First-principles data

Within r²SCAN, an AlB2-type ThAl₂(101̄2) slab is found to have an E_surf of 1.57 J/m².
LiThCu4 (space group F-43m) was studied in r²SCAN, where its bulk modulus B0 equals 102 GPa.
K₂ReO₃ (space group No. 71) was studied in GGA-PBEsol, where its rigidity modulus equals 27 GPa and its tensile modulus equals 69 GPa.
Na₄Pt₇Ga₆ (space group No. 229) was studied in r²SCAN, where its net magnetic moment μ equals 0.00 μB/atom.
Ti3Mo2Tc2 (space group Cmcm) was studied in r²SCAN, where its bulk modulus B0 equals 206 GPa.
Measurements on CaTe (Fm-3m) find an optical gap of 4.1 eV. CaTe (space group No. 194) was studied in HSE, where its calculated band gap equals 2.80 eV.
Within r²SCAN, MnTiO₄ (space group No. 18) is found to have a maximum local magnetic moment of 2.42 Bohr magnetons, a μ_0M_s of 0.00 T and a min(E_non-FM) − EFM of -20 meV per magnetic atom.
Within r²SCAN, a SrSnTe₂(010) slab (space group No. 31) is found to have an E_surf of 0.19 J/m².
Within HSE06+D3, Cd(OH)Cl (space group No. 186) is found to have a net magnetic moment μ of 0.00 μB/atom.
Within r²SCAN, the (10-14) surface of Th2O2Se (space group P-3m1) is found to have an E_surf of 0.80 J/m².
Within r²SCAN, NaSi₂N₃ (space group No. 36) is found to have a theoretical density of 3.18 g/cm³, a decomposition energy ΔEd (compound minus competing phases) of -132 meV/atom and an E_coh of 5.35 eV per atom.
Within HSE06 with spin-orbit coupling, CaSnTe₂ (space group No. 166) is found to have a calculated band gap of 1.31 eV.